According to HSE06 on r2SCAN geometries, a Ga atom (neighbours O at 1.82, 1.83, 1.88 and 1.89 Å; nearest metal Zn at 3.16 Å; 4.67 Å from the defect) at an O vacancy (charge +1; the missing O was bonded to 1 Ga and 2 Zn; nearest metals Ga at 1.8 Å, Zn at 2.0 Å, Zn at 2.2 Å, Zn at 3.0 Å and Ga at 3.6 Å) in a-InGaZnO4 at a low density of 5.24 g/cm³ (remark: a learned potential made the glass; this form is never the stable one in HSE06) has a s contribution to the local spin moment in the PAW sphere of 0.004 electrons, an atomic p spin population (PAW sphere) of 0.005 electrons and a nd↑ − nd↓ in the atom's PAW sphere of 0.001 electrons.

At the DFT-LDA level, AlN (wurtzite), Y content 16.7% of cation sites ((0001) film at +1% biaxial strain, one quasi-random Al40Y8N48 cell, lowest unconstrained path found for polarization reversal in 48 formula units) (remark: not checked against measurements) shows an energy barrier to polarisation reversal, ΔEb of 62.8 meV per formula unit.

Experiment gives KTaO3 (Pm-3m) a band gap of 3.6 eV (powder, diffuse reflectance absorption spectroscopy). According to G0W0@PBEsol on r2SCAN+rVV10 geometries, potassium tantalum oxide [Pm-3m] (remark: not checked against measurements) has a theoretical E_gap of 3.80 eV.

At the r2SCAN + T-matrix and Boltzmann transport level, oxygen vacancies in rutile stannic oxide (charge +2, no free-carrier scattering, 1e20 defects/cm³, 300 K, relaxation-time approximation) (remark: this method missed its lab check on dopants that give free carriers; the defect's scattering is probably a little low; a lower structure may have been missed; this charge state may not be the stable one) shows a frequency at which the cumulative κL reaches 50% of its total of 2.6 THz and a phonon mean free path at 50% cumulative thermal conductivity of 64 nm.

At the PBE0-D3(BJ)/SMD//B3LYP-D4 with no outer waters level, the aqueous conversion of [VO(C2H5NO2)(OH)2(H2O)2]⁺ (distorted octahedral, singlet, ligand bound by 1 carboxyl O, protonated at amine N) to [VO2(C2H5NO2)(H2O)2]⁺ (trigonal bipyramidal, singlet, ligand bound by 1 carboxyl O, protonated at amine N) (balanced by liquid water; ligand, in any protonation state: glycinate) (remark: not checked against measurements) shows a change in standard Gibbs free energy at 25 °C of -12.6 kJ/mol.

According to PBE0-D3(BJ), the gas-phase reaction SiMe2(NH2)2 → SiMe2(NH2) + NH2 has a r(Si-N), leaving ligand, reactant geometry of 1.721 Å, a total Wiberg-Mayer bond order to the dissociating ligand of 0.87, a reciprocal of the compliance constant of the bond that breaks of 386 N/m, a QTAIM charge of the leaving ligand in the reactant of -0.79 e and a vertical electronic dissociation energy (unrelaxed fragments) of 467 kJ/mol.

At the LAK on r2SCAN geometries level, an In atom (bonded to 6 O; 3.53 Å from the defect) at an O vacancy holding two H (charge 0; as two H on metals; the missing O was bonded to 1 In and 3 Zn; nearest metals Zn at 1.9 Å, Zn at 2.1 Å, Zn at 2.3 Å, In at 2.6 Å and Zn at 3.1 Å) in amorphous In-Ga-Zn oxide (In:Ga:Zn = 1:1:4) (remark: such values missed their lab check, which had only other elements; a learned potential made the glass) shows a C_Q (e²qQ/h) of ¹¹⁵In of 95 MHz.

According to r2SCAN meta-GGA, the jump of one solute Ta atom into a neighboring Ir vacancy in Ir [Fm-3m] (2.72 Å jump with fractional vector 0, 0.5, 0.5) (remark: not checked against measurements) has a saddle-point energy relative to the initial state of 2.36 eV.

At the ωB97M-V//ωB97X-D3(BJ) level, the gas-phase dissociative ionization e⁻ + TaCl5(thf) → TaCl4(thf)⁺ + Cl + 2 e⁻ (thf: tetrahydrofuran) (remark: not checked against measurements) shows a minimum energy thermochemically required for the reaction at 0 K of 10.15 eV.

At the PBE0-D3(BJ)/SMD//B3LYP-D4 level, the aqueous cleavage of the Si-H bond of SiH(SiH3)2-H (a cluster model of silicon) by HF with acetic acid (3 further explicit waters, etchant at 1 mol/L, its parts already together, associative path) (remark: this method missed its lab check) shows a largest free energy barrier at 25 °C measured from the reactants or any preceding minimum of 84.9 kJ/mol and a log10(k_Eyring/s⁻¹) per bond at 25 °C with 1 mol/L pre-associated etchant of -2.1.

According to r2SCAN meta-GGA, Zr3Cu2Zn [Fd-3m] (r2SCAN structure) has a ρλ at constant λ of 18.4 ×10⁻¹⁶ Ω m².

At the PBE0-D3(BJ)//ωB97X-D3(BJ) level, gaseous InH2(PH3) (name: dihydrido(phosphine)indium) (remark: not checked against measurements) shows an IE_v of 6.67 eV, an IE_ad of 5.84 eV, a VEA of 0.64 eV, an adiabatic electron affinity Eea of 1.16 eV and a negative-ion vertical detachment energy of 1.63 eV.

According to r2SCAN-D4//ωB97X-D3(BJ), the gas-phase dissociation Cu(acac)(N2) → Cu(acac) + N2 (acac: acetylacetonato) (remark: not checked against measurements) has a bond strength (BDE, 0 K) of 1.16 eV.

According to PBEsol on HSE06 geometries, N on O's site in Si2N2O [Cmc21] (charge 0, spin 1/2, about Cs symmetry, nucleus: O with 2 Si at 1.62 Å, 5.19 Å from the atom with the most spin, mean of 2 alike) has an isotropic ¹⁷O hyperfine constant A_iso of -3.56 MHz, an electron–nuclear dipolar coupling constant T for ¹⁷O (A∥ = A_iso + 2T) of -0.78 MHz, an oxygen-17 quadrupole coupling constant (QCC) of -5.00 MHz and an integrated spin magnetization in the atom's Voronoi volume of 0.005 electrons.

At the rev-vdW-DF2 level, the reaction SiH3SiH2SiH2* → SiH3SiH2* + SiH2* on Si-terminated TaSi2(10-12) (remark: this method missed its lab check) shows a transition-state energy relative to the adsorbed reactant of 0.55 eV.

At the ωB97M-V//ωB97X-D3(BJ) level, gaseous AlBr2(OMe2) (name: dibromo(dimethyl ether)aluminium) (remark: not checked against measurements) shows an IE_ad of 5.72 eV.

According to r2SCAN+rVV10, α-cristobalite SiO2(101) with 4.9 × 10^14 cm⁻² single silanols, after adsorbing 0.6 × 10^14 cm⁻² HCl (1.63 nm² cell) has a valence band maximum of the slab relative to vacuum of -8.13 eV and a LUMO level of the slab relative to vacuum of -1.52 eV.

At the r2SCAN meta-GGA level, an O atom (bonded to 1 In and 2 Ga; 3.62 Å from the defect) at interstitial H (charge -1; as a hydroxyl; nearest metals In at 2.6 Å, In at 2.7 Å, Ga at 2.8 Å, In at 2.8 Å and In at 3.0 Å) in amorphous In-Ga-O with In:Ga = 1:1 (remark: such values missed their lab check; a learned potential made the glass; the structure isn't a minimum in HSE06; metals trap two of the electrons, and in HSE06 such forms are almost never as stable as charge +1; includes a lasting rearrangement of the glass) shows a NQCC C_Q for ¹⁷O of 5.27 MHz and an asymmetry parameter of the nuclear quadrupole interaction of 0.34.

According to transition-state theory on r2SCAN+rVV10, the reaction Mo(C6H6)2 → C12H11Mo* + H* (by C-H scission) at a full inhibitor layer of acetic acid (bound by AcOH → C2H3O* + O* + ½ H2; 3.9 per nm²) on bare Mo(110) (1.54 nm² cell, gas at 10 Pa) (remark: not checked against measurements; the top may be a constrained point on the way into the layer; with estimated vibrations) has an Arrhenius activation energy of the reaction from the adsorbed state at 250 °C of 2.15 eV, a log10 of the first-order pre-exponential factor for reaction of the adsorbed species in s⁻¹ at 250 °C of 11.8, a log10(k/s⁻¹) from the adsorbed state at 250 °C of -9.0 and a log10 of the reverse rate constant in s⁻¹ at 250 °C of 7.4.

According to PBE0-D3(BJ)//ωB97X-D3(BJ), gaseous TaI2⁺ (triplet, cation of: tantalum diiodide) (remark: the singlet is spin-contaminated, so the true gap is probably about twice this) has a ΔE_elec(singlet − triplet) of 0.22 eV.

According to DD-r2SCAN, the (Ti(Hf) + N(i)) complex in baddeleyite-type hafnium dioxide (in its lowest form at each charge) (remark: not checked against measurements) has an algebraically smallest eigenvalue of Pij, the elastic dipole tensor, in the -1 charge state with EF at the valence-band edge (positive if the crystal expands) of -5.8 eV, a middle eigenvalue of the elastic dipole tensor, charge state -1, EF at the valence band maximum (positive for lattice expansion) of 5.0 eV and a highest principal component of the elastic dipole tensor, P_max (charge state -1, Fermi level at the valence band maximum, positive for expansion of the host) of 8.9 eV.

According to detailed balance with unit sticking on optB88-vdW//rev-vdW-DF2, iPr-dad adsorbed on Al/Ni-terminated NiAl(110) (iPr-dad: 1,4-diisopropyl-1,4-diazabutadiene) (remark: the same calculation in rev-vdW-DF2 missed its lab check on binding energies) has a lg(k_des/s⁻¹) at T = 200 °C of -3.8, a lg(k_des/s⁻¹) at T = 300 °C of 0.2 and a lg(k_des/s⁻¹) at T = 400 °C of 3.0.

At the LAK on r2SCAN geometries level, an In atom (bonded to 6 O; 3.52 Å from the defect) at interstitial H (charge -1; as H on metal; nearest metals In at 1.8 Å, In at 2.2 Å, Ga at 2.3 Å, In at 2.6 Å and Ga at 3.5 Å) in amorphous In-Ga-O with In:Ga = 2:1 (remark: such values missed their lab check, which had only other elements; a learned potential made the glass; usually not the lowest form at this charge) shows a C_Q (e²qQ/h) of ¹¹⁵In of 128 MHz.

At the HSE06 ΔSCF on r2SCAN geometries level, the (O(N) + O(i)) complex in β-silicon nitride (charge -1, on the N site with 3 Si at 1.73 Å, atom: O with 2 Si at 1.64 Å, part of the defect) (remark: such values missed their lab check) shows an O 1s BE shift referenced to the oxygen-on-nitrogen defect with charge +1 of -2.80 eV.